{"compound": "chalcopyrite CuGaS2", "space_group": "No. 122", "system": "(001) biaxial strain, ε∥ = +1.5%, ε⊥ = 0", "method": "r²SCAN0", "calculated minimum direct band gap [eV]": 2.972, "experiment": "unstrained CuGaS2 (I-42d): band gap = 2.5 eV (10 K, free-exciton photoluminescence)"}
{"compound": "Cs2Na2HgAs2", "space_group": "No. 166", "method": "PBEsol+SOC", "calculated minimum direct band gap [eV]": 0.706}
{"compound": "B2NP", "space_group": "No. 26", "system": "(001) biaxial strain, ε∥ = +3.6%, ε⊥ = 0", "method": "r²SCAN0", "calculated minimum direct band gap [eV]": 2.641}
{"compound": "zinc-blende CuBr", "system": "external pressure of 1 GPa", "method": "hybrid DFT (HSE06)", "calculated minimum direct band gap [eV]": 2.151, "experiment": "CuBr (zinc blende, F-43m) at ambient pressure: band gap = 2.91 eV (300 K)"}
{"compound": "TeSe2", "space_group": "C2", "method": "rev-vdW-DF2", "calculated minimum direct band gap [eV]": 0.333}
{"compound": "Cd5ZnSe2Te4", "space_group": "No. 156", "method": "hybrid DFT (HSE06)", "calculated minimum direct band gap [eV]": 1.149, "reciprocal of the direction-averaged inverse hole effective mass [m_0]": 0.277}
{"compound": "half-Heusler TiPdGe", "system": "-0.75% isotropic strain within the (110) plane", "method": "DFT (LDA)", "calculated minimum direct band gap [eV]": 1.477}
{"compound": "TiTeSe2S2", "space_group": "No. 2", "system": "keeping the HfTeSe2S2 lattice", "method": "TASK", "calculated minimum direct band gap [eV]": 0.451}
{"compound": "CdPbSeTe", "space_group": "No. 156", "system": "external pressure of 3 GPa", "method": "HSEsol", "calculated minimum direct band gap [eV]": 0.350}
{"compound": "MgSiO3", "space_group": "C2/m", "method": "GW (G₀W₀@r²SCAN)", "calculated minimum direct band gap [eV]": 8.115, "experiment": "MgSiO3 (enstatite, Pbca): band gap = 8.8 eV (300 K, normal-incidence specular reflectance)"}
{"compound": "3R-MoTe2", "space_group": "R3m", "system": "+3% biaxial strain in the (0001) plane", "method": "rev-vdW-DF2", "calculated minimum direct band gap [eV]": 0.852, "experiment": "unstrained MoTe2 (P63/mmc): smallest direct gap = 1.06 eV (spectroscopic ellipsometry)"}
{"compound": "YTaO4", "space_group": "No. 141", "method": "DD-r²SCANH", "calculated minimum direct band gap [eV]": 7.141, "experiment": "YTaO4 (C2/c): band gap = 5.0 eV (transmittance)"}